Experiment gives ZnAs (Pbca) a = 5.673, b = 7.275, c = 7.557 Å (300 K, diffraction, on the paper's own axes). Within r²SCAN+D3, ZnAs [Pbca] is found to have a lattice constant a of 5.634 Å, a lattice constant b of 7.196 Å and a lattice constant c of 7.509 Å. In the lab, Sn2SrSe4 (Fdd2) shows a = 21.892, b = 21.893, c = 13.547 Å (293 K, diffraction, on the paper's own axes). Within r²SCAN+D3, orthorhombic Sn2SrSe4 [Fdd2] (remark: it relaxed far from the starting structure) is found to have a lattice constant a of 21.120 Å, a lattice constant b of 21.066 Å and a lattice constant c of 15.118 Å. Within PBEsol, monoclinic Pt3Ta [P21/m] is found to have a lattice constant a of 4.870 Å, a lattice constant b of 5.536 Å and a cell angle β of 100.63 degrees. As measured, Cd4As2I3 (Pa-3) has a = 12.993 Å (single crystal, X-ray diffraction). Within r²SCAN+D3, cubic Cd4As2I3 [Pa-3] is found to have a lattice constant a of 13.029 Å. Within r2SCAN, LiBH4 [Pnma] is found to have a lattice constant a of 7.195 Å, a lattice constant b of 4.366 Å and a lattice constant c of 6.574 Å. Measurements on Bi2S3 (Pnma) find a = 11.322 Å (powder X-ray diffraction, on the paper's own axes). Within r²SCAN0, bismuthinite (Bi2S3) [Pnma] is found to have a lattice constant a of 11.649 Å, a lattice constant b of 3.973 Å and a lattice constant c of 11.228 Å. Experimentally, Na2S2 (P63/mmc) has a = 4.494, c = 10.228 Å (β, Li2O2 type, X-ray diffraction). beta-Na2S2 [P63/mmc] was studied in vdW-DF-cx, where its lattice constant a equals 4.491 Å and its lattice constant c equals 10.177 Å. Measurements on MgB2 (P6/mmm) find a = 3.086, c = 3.522 Å (hexagonal). hexagonal MgB2 was studied in MS2, where its lattice constant a equals 3.066 Å and its lattice constant c equals 3.486 Å. In the lab, IrS2 (Pnma) shows a = 19.791, b = 3.567, c = 5.624 Å (diffraction, on the paper's own axes). orthorhombic IrS2 [Pnma] was studied in PBE, where its lattice constant a equals 20.033 Å, its lattice constant b equals 3.609 Å and its lattice constant c equals 5.681 Å. Experimentally, NbSmO4 (C2/c) has b = 11.18 Å (powder XRD, on the paper's own axes). fergusonite NbSmO4 was studied in r2SCAN, where its lattice constant a equals 7.204 Å, its lattice constant b equals 11.203 Å, its lattice constant c equals 5.151 Å and its cell angle β equals 131.66 degrees. In experiments on Pd2HfAl (Fm-3m), a = 6.37 Å (L2_1, polycrystal, powder XRD Rietveld). Within PBE, Heusler Pd2HfAl [Fm-3m] is found to have a lattice constant a of 6.433 Å. In the lab, VCu3S4 (P-43m) shows a = 5.37 Å (cubic, P-43m cell). sulvanite (VCu3S4) was studied in r²SCAN+rVV10, where its lattice constant a equals 5.337 Å. When Al2Y (Fd-3m) is measured, a = 7.864 Å (X-ray diffraction). C15 Al2Y was studied in BLYP, where its lattice constant a equals 7.960 Å. In experiments on Na2IrO3 (C2/m), a = 5.427, b = 9.395, c = 5.614 Å (monoclinic honeycomb, single crystal, x-ray diffraction, on the paper's own axes). Na2IrO3 [C2/m] was studied in BLYP, where its lattice constant a equals 5.595 Å, its lattice constant b equals 9.666 Å, its lattice constant c equals 5.691 Å and its cell angle β equals 109.64 degrees. In the lab, PtGd (Pnma) shows a = 7.088, b = 4.499, c = 5.591 Å (polycrystal, diffraction, on the paper's own axes). Within BEEF-vdW, orthorhombic PtGd [Pnma] is found to have a lattice constant a of 7.216 Å, a lattice constant b of 4.577 Å and a lattice constant c of 5.696 Å. Experimentally, MnCo2Ge (Fm-3m) has a = 5.749 Å (Heusler). Within vdW-DF-cx, L21 MnCo2Ge is found to have a lattice constant a of 5.665 Å. As measured, AuCsI3 (I4/mmm) has a = 8.284, c = 12.092 Å (297 K, diffraction). tetragonal AuCsI3 perovskite [I4/mmm] was studied in RPBE, where its lattice constant a equals 8.965 Å and its lattice constant c equals 13.364 Å. Experiment gives Cu3Pt (Pm-3m) a = 3.682 Å (ordered Cu3Au type). Within rev-vdW-DF2, Cu3Au-type Cu3Pt is found to have a lattice constant a of 3.706 Å. When As2O5 (P212121) is measured, a = 4.626, b = 8.45, c = 8.646 Å (diffraction, on the paper's own axes). orthorhombic As2O5 [P212121] was studied in vdW-DF-cx, where its lattice constant a equals 4.665 Å, its lattice constant b equals 8.463 Å and its lattice constant c equals 8.731 Å. When RbCuZrS3 (Cmcm) is measured, a = 3.76 Å (single crystal, 293 K, single-crystal X-ray diffraction, on the paper's own axes). RbCuZrS3 [Cmcm] was studied in r²SCAN+rVV10, where its lattice constant a equals 3.748 Å, its lattice constant b equals 14.527 Å and its lattice constant c equals 9.792 Å. Experiment gives SnMnPd2 (Fm-3m) a = 6.38 Å (L21, 298 K). Within PBE+D3, cubic SnMnPd2 [Fm-3m] is found to have a lattice constant a of 6.343 Å. Experiment gives Mo3Sb7 (Im-3m) a = 9.569 Å (Guinier X-ray powder diffraction). Within rev-vdW-DF2, Mo3Sb7 [Im-3m] is found to have a lattice constant a of 9.629 Å. monoclinic Mg7Si4O16H2 [C2] was studied in AM05, where its lattice constant a equals 10.255 Å, its lattice constant b equals 11.649 Å, its lattice constant c equals 5.690 Å and its cell angle β equals 126.53 degrees. As measured, MgF2 (P42/mnm) has a = 4.64, c = 3.06 Å (rutile). rutile MgF2 was studied in r2SCAN, where its lattice constant a equals 4.629 Å and its lattice constant c equals 3.053 Å. Measurements on AgTlTe2 (I-4m2) find a = 3.92, c = 15.22 Å (diffraction). Within vdW-DF2, tetragonal AgTlTe2 [I-4m2] is found to have a lattice constant a of 3.816 Å and a lattice constant c of 19.205 Å. As measured, GaN (P63mc) has a = 3.19, c = 5.189 Å (wurtzite, 298 K). wurtzite GaN was studied in PBE0, where its lattice constant a equals 3.184 Å and its lattice constant c equals 5.176 Å. In the lab, Ni2HfAl (Fm-3m) shows a = 6.08 Å. Within PBE+D3, Heusler Ni2HfAl [Fm-3m] is found to have a lattice constant a of 6.032 Å. In the lab, ZnYCsSe3 (Cmcm) shows a = 4.141, b = 15.815, c = 10.928 Å (153 K, diffraction, on the paper's own axes). orthorhombic ZnYCsSe3 [Cmcm] was studied in PBE0, where its lattice constant a equals 4.165 Å, its lattice constant b equals 16.147 Å and its lattice constant c equals 10.991 Å. Experiment gives Ti2InC (P63/mmc) a = 3.13, c = 14.06 Å (MAX phase). Ti2InC [P63/mmc] was studied in vdW-DF-cx, where its lattice constant a equals 3.115 Å and its lattice constant c equals 14.027 Å. When CsGeB3O7 (Pna21) is measured, a = 9.542, b = 9.823, c = 7.009 Å (293 K, diffraction, on the paper's own axes). Within PBEsol, orthorhombic CsGeB3O7 [Pna21] is found to have a lattice constant a of 9.581 Å, a lattice constant b of 9.837 Å and a lattice constant c of 7.020 Å. In the lab, Al2Lu (Fd-3m) shows a = 7.744 Å (powder XRD). cubic Laves phase Al2Lu [Fd-3m] was studied in PBEsol, where its lattice constant a equals 7.672 Å. When MnSe2 (Pa-3) is measured, a = 6.43 Å (cubic). pyrite-type MnSe2 was studied in r²SCAN+D4, where its lattice constant a equals 6.371 Å.